Simulation summary

| compound | symmetry | case | functional | remark | calculated band gap E_g [eV] | measured |
|---|---|---|---|---|---|---|
| tetragonal cesium perrhenate | I41/amd | (001) surface plane, 7.3 Å thick layer | HSE06@PBE | - | 6.00 | - |
| In2GeSiO7 | Cm | - | DFT (PBE) | - | 2.56 | - |
| Bi2Te3 (bismuth telluride) | R-3m | atomically thin sheet, 2 monolayers | HSE06@PBE | - | 0.83 | Bi2Te3 (rhombohedral tetradymite, R-3m): band gap 0.14 eV (film, 10 layers, 300 K, ARPES) |
| Ga2TeSe | R3m | atomically thin sheet, 3 monolayers | PBEsol+D3 | - | 0.54 | GaTe0.5Se0.5 (alloy, monoclinic, C2/m): band gap 1.8 eV (nanostructure, photoluminescence) |
| TiGeSb | - | (100)-oriented film, thickness ≈ 7 Å, Bi substituted for the outermost Sb | WC | - | 0.00 | - |
| AlHf4ScN2 | P-6m2 | - | DFT (PBEsol) | - | 0.00 | - |
| TiSiC2 | R3m | (11-20) surface plane, 4.8 Å thick layer | HSE06 hybrid DFT | - | 0.85 | - |
| SnSiO4 | Cmmm | - | HSE06 hybrid DFT | - | 3.62 | - |
| hexagonal Na3Bi | P63/mmc | (0001) surface, 4.8 Å film | HSEsol | - | 0.62 | Na3Bi (P63/mmc): band gap 0.3 eV (film, 2 layers, 5 K, scanning tunnelling spectroscopy) |
| beta-Ga2O3 | C2/m | - | PBE0@PBE | - | 4.75 | band gap 4.9 eV (monoclinic) |
| Ni2Fe3 | I4/mmm | (110) surface plane, 3.5 Å thick layer | r2SCAN meta-GGA | - | 0.00 | - |
| Ga2Sc3N5 | I4/mmm | (110) surface plane, 8.8 Å thick layer | DFT-LDA | - | 0.68 | - |
| ZnMg2 | I4/mmm | - | DFT (PBE) | - | 0.00 | - |
| Ge4S3Se5 | C2 | (100) surface plane, 15.3 Å thick layer | DFT-LDA | - | 1.30 | - |
| SiGeCO6 | P2 | - | DFT (PBE) | - | 4.24 | - |
| CrMoCN | P-6m2 | (11-20) surface, 6.9 Å film | DFT (PBEsol) | doubtful | 0.00 | - |